Q: What does HSE06 give for Mn$_{4}$FeAl$_{5}$ (#123)?
A: The calculated bandgap is 0.00 eV.

Task: estimate the HSE06 result for CsRbLi2Br4 (Imm2).
Answer: calculated bandgap 5.31 eV

Q: What does HSE06 give for BaSrIn$_{2}$Sb$_{2}$ (#164)?
A: The calculated bandgap is 0.00 eV.

Q: What does r2SCAN give for SrTiNiAs2 (C2)?
A: The calculated bandgap is 0.00 eV.

Task: estimate the HSE06 result for chalcopyrite AgAlSe2 (I-42d) (+0.8% uniaxial strain along [110]).
Answer: calculated bandgap 2.35 eV
When unstrained AgAlSe2 (I-42d) is measured, the band gap is 2.7 eV (powder, diffuse reflectance).

Q: What does PBEsol give for NpBr3 (P63/m) (+2.4% biaxial strain in the (0001) plane, other dimensions held) (remark: doubtful: the gap is so narrow that the bands may be crossed or inverted)?
A: The calculated bandgap is 0.10 eV.

Task: estimate the WC result for AgHBr$_{2}$ (#140).
Answer: calculated bandgap 1.36 eV

Q: What does r2SCAN50 give for SrCaMo$_{2}$O$_{8}$ (#82)?
A: The calculated bandgap is 8.30 eV.

Q: What does OFR2 give for HfTi$_{2}$Ga$_{4}$ (#71)?
A: The calculated bandgap is 0.00 eV.

Task: estimate the PBEsol result for Ba$_{2}$IrPtIn$_{4}$ (#38) (-1% axial strain in the [010] direction).
Answer: calculated bandgap 0.00 eV

Task: estimate the RS-DDH result for GeBr4 (I-42m) (at 3 GPa).
Answer: calculated bandgap 4.76 eV

Q: What does TPSSh give for InSiO$_{3}$ (#162)?
A: The calculated bandgap is 2.94 eV.

Q: What does PBE0 give for GeClF$_{3}$ (#36) (external pressure of 4 GPa)?
A: The calculated bandgap is 6.95 eV.

Q: What does HSE06 give for BaFePtP$_{2}$ (#22) (uniaxially strained by -4.5% along [110], zero transverse strain)?
A: The calculated bandgap is 0.00 eV.

Task: estimate the PBEsol result for Al$_{3}$NbMo$_{4}$ (#123) (-0.5% (100) biaxial strain).
Answer: calculated bandgap 0.00 eV

Q: What does LDA+SOC give for LaIr$_{3}$Ni$_{2}$ (#191)?
A: The calculated bandgap is 0.00 eV.

Task: estimate the HSEsol result for V2Ni12Si7 (P-3) (on the lattice of Hf2Ni12Si7).
Answer: calculated bandgap 0.00 eV

Q: What does DD-RSH-CAM give for SiO$_{2}$ (silicon dioxide) (#9) ([010], [001] shear strain component = +4.5%)?
A: The calculated bandgap is 10.85 eV.
As measured, unstrained SiO2 (amorphous, fused silica) has a band gap of 9.0 eV (298 K).

Q: What does LDA give for TaNbC$_{2}$ (#187) (external pressure of 5 GPa)?
A: The calculated bandgap is 0.00 eV.

Q: What does DD-r2SCANH give for CO$_{2}$ (carbon dioxide) (#136)?
A: The calculated bandgap is 11.94 eV.

Q: What does PBEsol give for MnFe5CoGe (P2/m) (P2/m order with 32% unlike pairs)?
A: The calculated bandgap is 0.00 eV.

Task: estimate the HSE12s result for NiAgIr$_{6}$ (#123) (cell parameters taken from PtAgIr$_{6}$).
Answer: calculated bandgap 0.00 eV

Q: What does HSE06+D3(BJ) give for Mo$_{3}$S$_{2}$Se$_{4}$ (#8) (+2.25% (001) biaxial strain, out-of-plane dimension fixed)?
A: The calculated bandgap is 1.32 eV.

Q: What does vdW-DF-C09 give for NbRu$_{8}$ (#139)?
A: The calculated bandgap is 0.00 eV.